DFT results

fluorite-type PtIn2 (pressurized to 4 GPa) was studied in GGA-PBEsol, where its lowest optical phonon at the zone centre (negative if imaginary) equals 149.1 cm⁻¹.
ZrW3TiC5 in R3m was studied in GGA-PBEsol, where its lattice constant a equals 3.114 Å, its lattice constant c equals 37.99 Å, its density equals 11.72 g/cm³, its mean distance to the nearest neighbour equals 2.177 Å, its shortest distance from Zr to its first shell of neighbours equals 2.271 Å and its longest distance from Zr to its first shell of neighbours equals 2.308 Å.
ordered Ge0.5Si0.5O2 in C222_1 was studied in HSE06+D3(BJ), where its calculated band gap equals 6.31 eV.
Within PBE+D3(BJ), BiSb5S6 in P3m1 is found to have a formation energy of -0.30 eV per atom.
Within DFT-LDA, Pb2SnGeF8 in P4mm is found to have a hole mass (harmonic mean over directions) of 2.853 m_e.
lithium tantalate in P4/mbm was studied in GGA-PBE (remark: doubtful: it includes the strain energy of another functional's geometry), where its energy relative to the R3c structure equals 86.23 meV/atom.
CuZnSTe in R3m was studied in MACE-MPA-0 (machine-learned potential), where its elastic constant C44 equals 14.08 GPa, its Poisson's ratio (Hill average) equals 0.370, its longitudinal speed of sound in a polycrystal equals 3.727 km/s, its transverse speed of sound in a polycrystal equals 1.693 km/s and its elastic Debye temperature equals 199.5 K.
MgCoO2 in R-3m was studied in PET-OMat-S (machine-learned potential), where its volume equals 9.7 Å³ per atom.
rutile germanium dioxide (uniaxial [001] strain of +2%) was studied in rSCAN, where its lowest optical phonon at the zone centre (negative if imaginary) equals 169.1 cm⁻¹.
A sheet of Cd2SSe was studied in SevenNet-0 (machine-learned potential), where its mean in-plane Young's modulus of the sheet equals 59.87 N/m.
β-LiPb in Pm-3m was studied in PET-MAD-S 1.6 (machine-learned potential), where its volume equals 22.3 Å³ per atom. In experiments on it, the volume is 21.84 Å³/atom (diffraction).
Within GGA-PBE, ordered RuGe0.5Si0.5 in P2_1 (+1.5% strain along [010], no Poisson relaxation) is found to have a lowest optical phonon at the zone centre (negative if imaginary) of 127.5 cm⁻¹.